Simulation summary

Compound & Symmetry & Case & Functional & Remark & Result & expt. \\
\hline
PtCo3SnS2 & R-3m & +0.8% uniaxial strain along [0001] & PBEsol & - & largest single-site spin moment (m$_{max}$) 0.785 μB; strain energy E$_s$ 0.328 meV/atom; uniaxial tensile stress (negative in compression) 1.213 GPa & - \\
Gd1 La1 O6 V2 & No. 123 & - & PBE & not the ground state & largest single-site spin moment (m$_{max}$) 6.678 μB & - \\
Bi1 Cs1 Mn1 & No. 129 & on the lattice of RbMnBi & LAK & - & largest single-site spin moment (m$_{max}$) 4.342 μB & Bi1 Cs1 Mn1 (P4/nmm): ordered moment 4.33 μB (for Mn, at 8.5 K, by neutron diffraction, on a powder) \\
Ca4 Cr6 O16 W1 & No. 5 & - & r2SCAN & - & largest single-site spin moment (m$_{max}$) 2.760 μB & - \\
eskolaite (chromia) & - & - & r2SCAN & - & largest single-site spin moment (m$_{max}$) 2.745 μB & ordered moment 2.8 μB (for Cr, 4.2 K) \\
Pb2CuTeO6 & I4/m & - & PBEsol & - & largest single-site spin moment (m$_{max}$) 0.587 μB & - \\
B1 Ni6 Tl4 & No. 194 & - & PBE & - & largest single-site spin moment (m$_{max}$) 0.000 μB & - \\
hedenbergite (CaFeSi$_2$O$_6$) & - & spins ferromagnetic & r2SCAN & - & largest single-site spin moment (m$_{max}$) 3.662 μB & - \\
K2MnF4 & I4/mmm & - & PBEsol+U & - & largest single-site spin moment (m$_{max}$) 4.625 μB & ordered moment 4.54 μB (K2NiF4 type, single crystal, for Mn, 4.2 K, neutron scattering) \\
Cr2 Fe1 Mn3 O8 & No. 166 & - & PBE+U & - & largest single-site spin moment (m$_{max}$) 4.530 μB & - \\
rubidium nickel chloride & No. 194 & -2.25% biaxial strain in the (0001) plane, other dimensions held & PBE & - & largest single-site spin moment (m$_{max}$) 1.478 μB; strain energy E$_s$ 3.362 meV/atom; average in-plane normal stress (+ tensile, − compressive) -0.985 GPa & unstrained RbNiCl3 (hexagonal, P63/mmc): ordered moment 1.5 μB (for Ni, 4.2 K) \\
Fe1 O3 Sb1 & No. 161 & - & LDA+U & - & largest single-site spin moment (m$_{max}$) 4.219 μB & - \\
Al1 As2 Fe1 O6 & No. 12 & - & PBEsol & doubtful & largest single-site spin moment (m$_{max}$) 2.149 μB & - \\
Bi1 Cl12 Cs4 V1 & No. 164 & - & LDA & - & largest single-site spin moment (m$_{max}$) 0.369 μB & - \\
Co1 Hg2 Mg1 O4 & No. 8 & - & HSEsol & - & largest single-site spin moment (m$_{max}$) 2.437 μB & - \\
La2FeAlO6 & P4/mmm & - & BLYP & doubtful & largest single-site spin moment (m$_{max}$) 2.136 μB & - \\